MoCo5 [P-62m] by HSEsol -> density of states within about 0.2 eV of the Fermi energy 0.496 states/eV per atom, spin polarization around the Fermi energy -2.40 %, highest spin magnetic moment among all atomic sites 1.958 μB
dititanium nitride(10-11) surface [P-31m, no. 162], 6.5 Å film by PBEsol+DMFT -> maximum PM-phase persistent d-shell moment 0.286 μB, max. instantaneous d moment 1.585 μB, quasiparticle mass enhancement 1.255
Ti2ZnSb3 [P-4m2, no. 115], In-for-Zn substitution, 1 in 4 by r2SCAN+SOC -> density of states within about 0.4 eV of the Fermi energy 0.599 states/eV per atom
α-silicon nitride, Ag-for-Si substitution (site 1 of 2), 1 in 24 by DFT (PBEsol) -> computed largest gap near E_F 3.297 eV, computed E_LUMO − E_HOMO 0.198 eV; vs observed: undoped Si3N4 (P31c): optical gap 5.6 eV (powder, diffuse reflectance edge)
CaPd4Bi2(100) surface [P42/mnm, no. 136], 8.0 Å film by DFT (r2SCAN) -> workfunction 3.55 eV
Mg2CdZnS4 [I-42m, no. 121], Hg-for-Cd substitution, 1 in 5 by DFT (r2SCAN) -> computed largest gap near E_F 2.702 eV, computed E_LUMO − E_HOMO 2.702 eV
LuScS2Br2 [Pmm2, no. 25] by r2SCAN+D3(BJ) -> effective mass of electrons 1.70 m_e
CdZnO2 [Cmc21, no. 36] by HSEsol -> computed minimum direct band gap 1.272 eV
Y2TeSe(11-20) surface [P63/mmc, no. 194], 10.2 Å film by DFT-LDA -> density of states within about 0.2 eV of the Fermi energy 0.635 states/eV per atom
HgMgTe2(11-20) surface [R3m, no. 160], 9.2 Å film by DFT (r2SCAN) -> average nearest-neighbor distance ⟨d_NN⟩ 2.762 angstrom, slab thickness between the outermost nuclei 7.554 angstrom, closest atom–atom distance 2.743 angstrom
ScSH(11-20) surface [P-6m2, no. 187], 6.9 Å film by DFT (r2SCAN) -> E_surf 1.18 J/m²
hexagonal close-packed ruthenium by DFT (r2SCAN) -> mean atomic volume 13.5 A^3/atom; vs observed: volume 13.55 Å³/atom (diffraction)